Computed values

At the PET-OMat-S (machine-learned potential) level, Ga3Al2As4Bi (R3m, rhombohedral) shows a bulk modulus B_0 of 55 GPa.
At the MACE-MPA-0+D3(BJ) (machine-learned potential) level, AlSi2NbO8 (I-4m2, tetragonal) shows a bulk modulus B_0 of 243 GPa.
According to HSE06@PBE, a 2D sheet of ordered Cd0.5Hg0.5Br2 (+0.8% uniaxial strain in its plane, at right angles to a shortest lattice vector) has an electron affinity (EA) of 4.62 eV.
Experiment gives unstrained RhSi (P21/c) a volume of 13.04 Å³/atom (diffraction). At the GGA-PBE level, RhSi (P21/c) (-1% biaxial strain in the (100) plane) shows an atomic volume of 13.4 A^3/atom.
According to PET-MAD-S 1.6 (machine-learned potential), PbGe3 (P63mc, hexagonal) has a formation energy from the elements of 0.18 eV atom⁻¹.
In experiments on unstrained InVO4 (Cmcm), the highest zone-centre phonon is 918 cm⁻¹ (Raman). According to GGA-PBEsol, indium vanadate (InVO4) (I41/a, tetragonal) (on the lattice of LuVO4) (remark: without LO-TO splitting) has a highest phonon wavenumber at q = 0 (without LO–TO splitting) of 796 cm⁻¹.
At the r2SCAN+D3(BJ)+SOC level, AlBNSb (P-6m2, hexagonal) (on the lattice of AlBNAs) shows a lowest Γ-point phonon frequency excluding acoustic modes (imaginary reported as negative) of -367.6 cm⁻¹.
According to PBE+D3(BJ), Sn4S3Se5 (Cm) (-2% biaxial strain in the (100) plane) has a longest Sn bond length in the first coordination shell of 2.704 Å and an out-of-plane strain normal to (100) of 1.932 %.